DFT results

With GGA-PBE, we obtain for a (110) film of FeSbO4 (about 7 Å thick (on the ordered crystal's own axes), with Se for the outermost O) an average distance from each atom to its closest neighbor of 2.053 angstrom, a distance between the outermost atomic planes of 9.146 angstrom and a substituent–host nearest-neighbor distance in the film of 2.368 angstrom.
Calculations on a neutral S-on-Pt antisite defect (next to 2 S and 4 Se) in Pt₃SSe₇Ti [Pm, No. 6] (24-atom host supercell, chemical potentials taken from the elemental phases) with LDA (remark: doubtful: it includes the strain energy of another functional's geometry) yield an E_f of 1.81 eV.
Calculations on a neutral vacant N site (next to 2 Mo and 4 W) in tungsten molybdenum nitride (WMoN₂) [Pmc2₁, No. 26] (32-atom host supercell, chemical potentials taken from the elemental phases) with GGA-PBEsol yield an E_f of 1.89 eV.
With GGA-PBEsol, we obtain for VCoSi [F-43m] an incompressibility of 209 GPa.
With GGA-PBEsol, we obtain for GeSiTi (1 1 0) [F222, No. 22] (slab thickness = 8.4 Å) an average distance from each atom to its closest neighbor of 2.524 angstrom, a film thickness t from the outermost nuclear positions of 7.462 angstrom and a shortest interatomic contact of 2.483 angstrom.
Calculations on Ge₃Si₄Sn [Pm, No. 6] with PET-OMAD-S (machine-learned potential) yield an E_form of 0.06 eV per atom.
Calculations on MoSe₃TeW [P3m1, No. 156] with r2SCAN+D3(BJ) yield a unit cell dimension a of 3.355 angstrom and a unit-cell edge length c of 13.32 angstrom.
Calculations on the (010) surface of HfZrO4 [P21/m] (3.6 Å film) with GGA-PBEsol yield a valence band maximum below the vacuum level of 6.14 eV.
Calculations on O₄SiTi (1 0 0) [Cmmm, No. 65] (slab thickness = 12.6 Å) with GGA-PBE yield a calculated smallest direct gap of 1.402 eV.
In the lab, LaCrGe3 (P63/mmc) shows a band gap of 0 eV (hexagonal, metallic, no gap). Calculations on lanthanum chromium germanide (LaCrGe₃) [P6₃/mmc, No. 194] with r²SCAN yield a calculated band gap of 0.00 eV.
In the lab, HfO2 (phase not stated) shows an electron affinity of 2.5 eV. Calculations on t-HfO₂ (1 0 0) (slab thickness = 3.6 Å) with GGA-PBE yield an electron affinity χ of 2.17 eV.
With GGA-PBEsol, we obtain for indium gallium aluminum phosphide (InGa₃Al₂P₆) [P4̄m2, No. 115] a unit cell dimension a of 3.903 angstrom and a unit-cell edge length c of 16.58 angstrom.
Calculations on a neutral N-on-C antisite defect in CHf₂N₃Zr₂ [P3̄m1, No. 164] (32 atoms per supercell) with GGA-PBEsol yield a density of states within about 0.4 eV of the Fermi energy of 0.261 states/eV per atom.
With GGA-PBEsol, we obtain for the (1 1 0) surface of MnFeCoNi intermetallic [Pmm2, No. 25] (slab thickness = 4.0 Å) a net magnetization of 2.18 μ_B/atom.
With GGA-PBE, we obtain for CsCl-type CuPd (1 1 0) (slab thickness = 18.8 Å) (remark: doubtful: it includes the strain energy of another functional's geometry) an E_surf of 1.53 J/m2.
Calculations on Pb₄S₃Te [C2/m, No. 12] with AM05 yield a calculated band gap of 0.57 eV.
With PBEsol+D3, we obtain for N replacing O (site 3 of 3) in magnesium zinc oxide (Mg₂Zn₃O₅) [Imm2, No. 44] (20% N substitution) (remark: doubtful: the moment doesn't fit the electron count, so bands are partly filled on this k-mesh) a total spin magnetic moment of the cell of 0.714 μB and a largest atomic spin magnetic moment of 0.525 μB.
Calculations on the (1 0 0) surface of indium gallium nitride (InGa₂N₃) [Cmc2₁, No. 36] (slab thickness = 5.0 Å) with TPSS yield a valence band maximum below the vacuum level of 5.89 eV.
Calculations on Cd₃S₂Se₂Zn [Pmm2, No. 25] with LDA yield an E_form of -0.64 eV per atom.
Calculations on HfSc3N4 [Pm-3m] with WC (remark: doubtful) yield a density of states within about 0.4 eV of the Fermi energy of 0.143 states/eV per atom.
With GGA-PBE, we obtain for C₂Ni₆ScTe₂ [Pm, No. 6] (remark: doubtful: it includes the strain energy of another functional's geometry) an E_form of -0.04 eV per atom.
With GGA-PBE, we obtain for a neutral vacant Si site in cobalt nickel silicide (CoNi₃Si₈) [Fmmm, No. 69] (24-atom host supercell, chemical potentials taken from the elemental phases) an E_f of 1.40 eV.
Calculations on Al2In2P2AsSb [Pmm2] with LDA yield a directionally averaged hole effective mass (harmonic mean) of 0.152 mₑ, a Voigt–Reuss–Hill shear modulus of 34.64 GPa, a modulus of elasticity (Hill average) of 88.76 GPa, a Γ-point frequency of the computational cell's topmost phonon branch of 389.8 1/cm, a polycrystalline Poisson's ratio ν (Hill average) of 0.281 and an empirically estimated Vickers hardness of 5.230 GPa.
With GGA-PBE, we obtain for a neutral Al vacancy in La2Co2AlAs [P4mm] (24-atom cell) a density of states within about 0.4 eV of the Fermi energy of 0.939 states/eV per atom, a spin polarization around the Fermi energy of 4.23 %, a total spin magnetic moment of the cell of 2.98 μB and a largest atomic spin magnetic moment of 0.510 μB.